DFT results

Crystal; Space group; Case; Method; Result; observed
ScInAl2O6; No. 146; -; revTPSS; calculated band gap 3.37 eV; -
Tb2CoGe3; P6/mmm; -; PBE; atomic volume 19.9 Å³/atom; -
rutile GeO2; -; +1.6% uniaxial strain along [100]; SevenNet-l3i5 (machine-learned potential); "energy relative to the unstrained structure 1.342 meV/atom; axial stress under uniaxial loading (tensile positive) 2.776 GPa"; -
HfTiS4; No. 115; at 4 GPa; PET-MAD-S 1.6 (machine-learned potential); atomic volume 18.9 Å³/atom; -
HfTi2VO8; No. 3; -; PET-OMat-S (machine-learned potential); wavenumber of the lowest-lying optical phonon at the Brillouin zone centre (negative if imaginary) -398.5 1/cm; -
orthorhombic NiGe; Pnma; -; PBE; density of states within about 0.2 eV of the Fermi energy 0.325 states/eV per atom; -
WMoTe4; No. 187; +1.6% uniaxial strain along [1-100], other dimensions held; rVV10; wavenumber of the lowest-lying optical phonon at the Brillouin zone centre (negative if imaginary) 20.92 1/cm; -
LaTaO4; P2/c; +1% uniaxial strain along [001], other dimensions held; WC; "hole effective mass (harmonic mean over directions) 1.874 m_e; energy relative to the unstrained structure 1.089 meV/atom; axial stress under uniaxial loading (tensile positive) 2.528 GPa"; -
NiSi3P4; No. 121; at 4 GPa; PBE; calculated band gap 0.32 eV; -
Li2AuAgSn2; No. 187; +2% biaxial strain in the (0001) plane; LDA; "density of states within about 0.2 eV of the Fermi energy 0.271 states/eV per atom; energy relative to the unstrained structure 7.891 meV/atom; average in-plane stress (σxx + σyy)/2 (tensile > 0) 3.121 GPa"; -
Sr2CuWO6; Fm-3m; -; PBEsol; atomic volume 12.3 Å³/atom; Sr2CuWO6 (I4/m): volume 12.40 Å³/atom (diffraction)
SnAl2HfO6; No. 123; at 6 GPa; PBE; (V − V0)/V0 -2.866 %; -
SrAgPO4; No. 63; on the lattice of CaAgPO4; PBEsol; conduction-band effective mass 0.42 m_e; -
Fe2CoNi; Pmmm; -; PBE; net spin moment 1.78 μB/atom; -
CaCo2O4; No. 62; +0.5% uniaxial strain along [100]; HSE06; calculated direct band gap 3.491 eV; -
Pd4SiGe3; I4mm; -; PBE; density of states within about 0.2 eV of the Fermi energy 0.257 states/eV per atom; -
Sr3Ca3Au2ZnHg; No. 38; +2.4% biaxial strain in the (001) plane; PET-OMAD-S (machine-learned potential); atomic volume 30.6 Å³/atom; -
Hf2N; No. 136; +1.2% biaxial strain in the (110) plane; PET-OMat-S (machine-learned potential); atomic volume 15.7 Å³/atom; -
In4As3P; No. 215; -; PET-OMat-S (machine-learned potential); atomic volume 28.8 Å³/atom; -
PrLuAgZn; P4mm; -; SevenNet-l3i5 (machine-learned potential); bulk modulus B0 61 GPa; -
BaFe2TiO6; No. 146; -; r2SCAN; calculated direct band gap 1.548 eV; -
layered perovskite Li2SrTa2O7; No. 139; -1.5% uniaxial strain along [001]; PBE; mean ε_trans 0.224 %; -
InVS2Se2; No. 187; -; optB88-vdW; net spin moment 0.09 μB/atom; -
8H-SiC; -; -4.5% uniaxial strain along [0001], other dimensions held; r²SCAN+D3(BJ); "hole effective mass (harmonic mean over directions) 0.522 m_e; energy relative to the unstrained structure 40.29 meV/atom; axial stress under uniaxial loading (tensile positive) -28.83 GPa"; unstrained SiC (α, hexagonal, P63mc): hole mass 1 m_e